Simulation summary

ThCoSb (space group F4̄3m) by PBE => V/N 23.1 Å3/atom
YCu2 (space group P6/mmm) by PBE => V/N 18.6 Å3/atom; vs lab value: YCu2 (Imma): volume 18.07 Å³/atom (diffraction)
Ca₄Gd₃At₁₇ (space group Cm) by r2SCAN => V/N 50.5 Å3/atom
Tl₃PS₆ (space group C2) by r2SCAN => V/N 27.7 Å3/atom
cesium tetrachlorocuprate (Cs₂CuCl₄) (space group Pnma) by r2SCAN => V/N 33.1 Å3/atom; vs lab value: volume 32.85 Å³/atom (diffraction)
KNaB₂O₄ (space group Pmn2₁) by HSE06 => V/N 13.9 Å3/atom
half-Heusler ThPtSn by PBEsol => V/N 25.5 Å3/atom
TaSeS (space group R3m) by r2SCAN+rVV10 => V/N 20.9 Å3/atom
CeNi₂Sn₂ (space group P4/nmm) by r2SCAN => V/N 19.9 Å3/atom; vs lab value: CeNi2Sn2 (I4/mmm): volume 19.95 Å³/atom (diffraction)
Ca₂HfGeO₆ (space group P2₁/c) by PBE => V/N 11.9 Å3/atom
LiZnHB₂O₅ (space group P1) by HSE06 => V/N 9.6 Å3/atom
NaRe2O6 (space group P4/mmm) by PBEsol => V/N 12.1 Å3/atom
PdSe4Cl2 (space group I4mm) by r2SCAN+rVV10 => V/N 26.2 Å3/atom
LiNi₂Ga (space group Fm3̄m) by PBE => V/N 11.6 Å3/atom
hexagonal antiperovskite Ba₃BiN by PBE => V/N 34.9 Å3/atom
HfNiBe₄ (space group P6̄m2) by r2SCAN => V/N 10.7 Å3/atom